{"compound": "As4PRh10", "space_group": "R-3m", "method": "r²SCAN", "stiffness matrix element C11 [GPa]": 315, "stiffness matrix element C12 [GPa]": 154, "stiffness matrix element C13 [GPa]": 179, "stiffness matrix element C33 [GPa]": 291, "stiffness matrix element C44 [GPa]": 111, "stiffness matrix element C14 [GPa]": 37.9}
{"compound": "Ba2CoUO6", "space_group": "Fm-3m", "method": "r2SCAN+U", "magnitude of the Co spin magnetic moment with spin-orbit coupling [μ_B]": 2.61}
{"compound": "C15H13Cl4N3Zn", "space_group": "Imm2", "method": "r2SCAN+rVV10", "N 2p orbital occupancy per atom": 3.4, "band center ε_2p − E_VBM of occupied N states [eV]": -5.71, "H 1s orbital occupancy per atom": 0.6, "band center ε_1s − E_VBM of occupied H states [eV]": -6.11, "Zn 3d orbital occupancy per atom": 10, "band center ε_3d − E_VBM of occupied Zn states [eV]": -4.76}
{"compound": "Sr2InSn2", "space_group": "C2/m", "method": "r²SCAN", "product of resistivity and electron mean free path along the least favourable axis [×10⁻¹⁶ Ω m²]": 95.4}
{"compound": "Rh6InGa5", "space_group": "Cmmm", "method": "r²SCAN", "unscreened free-carrier plasma energy ħω_p [eV]": 4.92, "lowest-energy plasmon [eV]": 18.85, "total solar absorptance of an opaque surface [%]": 47, "visible light transmittance of a 10 nm film [%]": 27, "hyperbolic bandwidth [eV]": 0.00, "average interband ε₂ between 800 and 2500 nm": 18}
{"compound": "Mg4Rh5Ta", "space_group": "P4/mmm", "method": "r²SCAN", "small-sphere absorption in water over the 400–700 nm range [μm²/μm³]": 20, "small-sphere absorption in water over the 700–1350 nm range [μm²/μm³]": 5.8}
{"compound": "CsFeO4P", "space_group": "P2_1", "method": "r2SCAN+U", "net spin moment [μB/atom]": 0.00}
{"compound": "AsSr4", "space_group": "Pm-3m", "method": "r2SCAN+rVV10", "net spin moment [μB/atom]": 0.23}
{"compound": "Li4IBr2Cl", "space_group": "Pmn21", "method": "r2SCAN + spin-orbit coupling", "magnitude of the valence-band spin splitting [meV]": 0.00, "magnitude of the conduction-band spin splitting [meV]": 0.00}
{"compound": "CaCo5P3", "space_group": "Cmcm", "method": "r²SCAN", "cell volume per atom [Å³ per atom]": 12.7}
{"compound": "FrS2Y", "space_group": "P6_3/mmc", "method": "r2SCAN+rVV10", "effective mass of electrons [mₑ]": 0.49}
{"compound": "Y4Sb3Te", "space_group": "Pmmm", "method": "r2SCAN+rVV10", "average interband ε₂ between 800 and 2500 nm": 2.9}
{"compound": "Y3AgAl8", "space_group": "R3m", "method": "r²SCAN", "interband part of Im ε(ω) at a photon energy of 3 eV": 16, "interband part of Im ε(ω) at a photon energy of 5 eV": 6.3}
{"compound": "Au3CaIn3Y2", "space_group": "Amm2", "method": "r²SCAN", "B0 [GPa]": 82}
{"compound": "B2O6Pu", "space_group": "C2", "method": "HSE06", "calculated Eg (direct) [eV]": 3.35}
{"compound": "La6As2Te3Se", "space_group": "C2/m", "method": "r2SCAN+rVV10", "E_form [eV atom⁻¹]": -1.96}
{"compound": "RuY2", "space_group": "I4/mcm", "system": "Mössbauer hyperfine parameters of 99Ru", "method": "r²SCAN", "Ru Mössbauer isomer shift with respect to ruthenium metal [mm/s]": 0.12, "signed quadrupole coupling constant (QCC) of Ru [mm/s]": -1.09, "principal EFG component Vzz at the Ru site [×10²¹ V/m²]": -14.0, "EFG asymmetry (Ru)": 0.00}
{"compound": "FrBi4F13", "space_group": "I-4", "method": "r2SCAN + spin-orbit coupling", "magnitude of the valence-band spin splitting [meV]": 23, "magnitude of the conduction-band spin splitting [meV]": 14}
{"compound": "Sr2RuTaO6", "space_group": "C2/m", "method": "r²SCAN", "product of resistivity and electron mean free path along the least favourable axis [×10⁻¹⁶ Ω m²]": 47.2, "current spin polarization [%]": -100}
{"compound": "DyGe2Ru2", "space_group": "I4/mmm", "method": "r²SCAN", "ωp [eV]": 4.42, "Fermi-surface rms average of vF [×10⁵ m/s]": 5.66, "ρ·λ [×10⁻¹⁶ Ω m²]": 15.0, "lowest free-carrier plasma energy [eV]": 3.82, "Drude plasma energy (maximum over directions) [eV]": 5.43, "figure of merit ρλ along the optimal transport axis [×10⁻¹⁶ Ω m²]": 10.4}
{"compound": "HoRb2Se4Sm", "space_group": "P2/m", "method": "r2SCAN+rVV10", "hole effective mass along the a axis [mₑ]": 0.51, "hole effective mass along the b axis [mₑ]": 0.51, "effective mass of holes along c* [mₑ]": 3.3}
{"compound": "Ba2CeO6Sc", "space_group": "I4/m", "method": "r²SCAN", "Sc–O nearest-neighbor distance [Å]": 2.10, "Ce–O nearest-neighbor distance [Å]": 2.21, "Ba–O nearest-neighbor distance [Å]": 2.82}
{"compound": "Hf3NZr", "space_group": "Pm-3m", "method": "r²SCAN", "Hf–N nearest-neighbor distance [Å]": 2.25, "Hf–Zr nearest-neighbor distance [Å]": 3.19}
{"compound": "indium vanadate", "space_group": "Pnc2", "measured": "InVO4 (Cmcm): volume = 13.53 Å³/atom (diffraction)", "method": "r²SCAN", "cell volume per atom [Å³ per atom]": 11.4}